Simulation summary

## LaYGeI<sub>2</sub>, 2D sheet, biaxial strain ε<sub>∥</sub> = -0.75%
GGA-PBE results
remark: doubtful: the gap is so narrow that the bands may be inverted
directionally averaged hole effective mass (harmonic mean): 0.493 mₑ

## InGaN<sub>2</sub> [P3m1, #156], (0001) in-plane biaxial strain of +1.5%
GFN1-xTB (tight binding) results
lowest Γ-point phonon frequency excluding acoustic modes (imaginary reported as negative): 78.71 cm-1

## Bi<sub>2</sub>Te<sub>2</sub>S, 2D sheet, biaxial strain ε<sub>∥</sub> = +1%
PBE+D4 results
computed VBM–CBM gap: 0.91 eV

## La<sub>3</sub>TaO<sub>7</sub> [Cmmm, #65], +1% biaxial (001) strain at constant perpendicular cell length
GGA-PBE results
average nearest-neighbor distance: 2.186 Å
shortest Ta–neighbor distance in the first coordination shell: 1.984 Å
maximum first-shell bond length around tantalum: 2.032 Å

## InScN2 [P3m1], +2% uniaxial strain along [1-100], other dimensions held
GGA-PBEsol results
E<sub>strained</sub> − E<sub>unstrained</sub>: 3.856 meV per atom
σ (uniaxial, tension positive): 4.386 GPa

## Sr<sub>2</sub>HfZrO<sub>6</sub> [P4/mbm, #127]
GGA-PBE results
ΔE vs. I4/m order: -0.017 meV per atom

## BAl<sub>3</sub>As<sub>4</sub> [Amm2, #38], (100) in-plane biaxial strain of -1.5%
PET-OMat-S+D3(BJ) (machine-learned potential) results
volume per atom: 20.0 Å³ per atom

## BaRuO<sub>2</sub>Se [P4/mmm, #123], under 15 GPa pressure
GGA-PBE results
remark: doubtful
magnetic moment per atom: 0.32 μB per atom

## SnGeSi2O8 [Pm]
GGA-PBE results
m<sub>e</sub>*: 0.33 mₑ

## Hg<sub>2</sub>O [Pn-3m, #224], lattice parameters set to Ag<sub>2</sub>O values
MACE-MPA-0 (machine-learned potential) results
lowest Γ-point phonon frequency excluding acoustic modes (imaginary reported as negative): -72.58 cm-1

## VFeB<sub>8</sub> [P2/m, #10]
GGA-PBEsol results
density of electronic states g(E) within roughly 0.2 eV on either side of the Fermi level: 0.262 states/eV per atom
spin polarization near the Fermi level: -23.08 %
highest spin moment of any atom: 0.185 Bohr magnetons

## NbZrTi<sub>2</sub>O<sub>8</sub> [Pmm2, #25]
RPBE results
remark: doubtful
density of electronic states g(E) within roughly 0.4 eV on either side of the Fermi level: 0.353 states/eV per atom

## LaScO<sub>3</sub> [R-3c, #167], under 4 GPa pressure
GGA-PBEsol results
directionally averaged hole effective mass (harmonic mean): 0.813 mₑ

## In<sub>3</sub>AlP<sub>2</sub>As<sub>2</sub> [Pmm2, #25], (001) in-plane biaxial strain of +3%
GGA-PBE results
E<sub>strained</sub> − E<sub>unstrained</sub>: 11.94 meV per atom
direction-averaged in-plane stress σ<sub>ip</sub> (positive for tension): 2.347 GPa

## RuCoNi<sub>2</sub>Al<sub>4</sub> [R-3m, #166], (0001) in-plane biaxial strain of -0.8%
GGA-PBE results
magnetic moment per atom: 0.15 μB per atom

## 2H-CuInO2 [P63/mmc]
GGA-PBEsol results
remark: without LO-TO splitting
highest phonon wavenumber at q = 0 (without LO–TO splitting): 714 cm-1
measured: CuInO2 (3-layer polytype, R-3m): highest zone-centre phonon = 678 cm⁻¹ (powder, Raman)

## NaSb [P6<sub>3</sub>/mmc, #194], B4-type starting model
PBEsol+D3(BJ) results
remark: doubtful: it includes the strain energy of another functional's geometry
relative energy vs. the P21/c polymorph: 749.9 meV per atom

## LiCo<sub>2</sub>GaO<sub>4</sub> [C2/m, #12], under 4 GPa pressure
PET-OMAD-S (machine-learned potential) results
volume per atom: 9.3 Å³ per atom

## Ag<sub>2</sub>CuSn [Pmm2, #25], ε = +2% along [010], all other strain components zero
GGA-PBE results
density of electronic states g(E) within roughly 0.2 eV on either side of the Fermi level: 0.278 states/eV per atom
E<sub>strained</sub> − E<sub>unstrained</sub>: 2.640 meV per atom
σ (uniaxial, tension positive): 1.947 GPa

## SrRuO<sub>3</sub> [Cmcm, #63]
GGA-PBE results
density of electronic states g(E) within roughly 0.2 eV on either side of the Fermi level: 0.559 states/eV per atom

## t-ZrO<sub>2</sub>
GGA-PBEsol results
lowest Γ-point phonon frequency excluding acoustic modes (imaginary reported as negative): 117.5 cm-1
mean electronic dielectric constant ε<sub>∞</sub>: 5.594
direction-averaged n(0): 2.365
linear birefringence (e-ray index minus o-ray index): -0.128
measured: electronic permittivity = 4.9 (tetragonal, average over directions); ZrO2 (baddeleyite, P21/c): size of the birefringence = 0.07 (single crystal, at 589 nm); ZrO2 (tetragonal, P42/nmc): refractive index = 2.05 (film, visible region, approximate)

## Al<sub>5</sub>GaN<sub>6</sub> [P4/mmm, #123]
PET-OMAD-S (machine-learned potential) results
volume per atom: 8.5 Å³ per atom

## hexagonal BaVS<sub>3</sub>
GGA-PBE results
magnetic moment per atom: 0.15 μB per atom

## Co<sub>2</sub>PtNi<sub>9</sub> [P4/mmm, #123]
WC results
density of electronic states g(E) within roughly 0.4 eV on either side of the Fermi level: 1.389 states/eV per atom
spin polarization near the Fermi level: -62.53 %
highest spin moment of any atom: 1.758 Bohr magnetons

## Ta<sub>3</sub>RuC<sub>2</sub> [P6<sub>3</sub>/mmc, #194]
MACE-MPA-0 (machine-learned potential) results
bulk modulus B: 253 GPa

## HfSSe [P3m1, #156], ε = -4.5% along [0001], all other strain components zero
rev-vdW-DF2 results
computed VBM–CBM gap: 0.53 eV

## In<sub>3</sub>AlGa<sub>2</sub>P<sub>6</sub> [P31m, #157]
HSE06@PBE results
computed direct band gap: 1.554 eV

## IrCo<sub>5</sub> [Amm2, #38], (100) in-plane biaxial strain of -1%
GGA-PBE results
maximum first-shell bond length around cobalt: 2.599 Å
out-of-plane strain ε<sub>⊥</sub> for the (100) orientation: 0.638 %

## Sn<sub>2</sub>CGe [R3m, #160]
SevenNet-l3i5 (machine-learned potential) results
remark: without LO-TO splitting
highest phonon wavenumber at q = 0 (without LO–TO splitting): 571 cm-1

## Fe<sub>3</sub>PtPdNi [Pmm2, #25]
PET-OMat-S (machine-learned potential) results
remark: without LO-TO splitting
highest phonon wavenumber at q = 0 (without LO–TO splitting): 240 cm-1

## AlInGa2Zn2O8 [Pm], -1% [100] uniaxial strain
GGA-PBEsol results
lattice parameter a: 5.546 Å
b-axis length: 3.225 Å
cell length c: 8.742 Å
theoretical density: 5.856 g/cm^3
average nearest-neighbor distance: 1.936 Å
shortest O–neighbor distance in the first coordination shell: 1.847 Å

## CdHgZnSe<sub>3</sub> [Imm2, #44], -0.75% uniaxial deformation along [100]
GGA-PBEsol results
lattice parameter a: 4.157 Å
b-axis length: 4.193 Å
cell length c: 18.08 Å
theoretical density: 6.484 g/cm^3
average nearest-neighbor distance: 2.545 Å
shortest Cd–neighbor distance in the first coordination shell: 2.615 Å